DFT results

## chalcopyrite ZnSiAs2
r²SCANh results
computed Eg^dir: 1.86 eV
computed band gap with SOC: 1.80 eV
mass per unit volume: 4.72 g/cc
energy relative to the most stable decomposition products: -109 meV atom⁻¹
measured: smallest direct gap = 2.13 eV (chalcopyrite, 298 K), band gap = 1.74 eV (experimental pseudodirect gap quoted from Landolt-Börnstein), density = 4.69 g/cm³ (298 K, pycnometry)

## CaZr3O (#63)
DFT (r2SCAN) results
volume: 20.8 Å³ per atom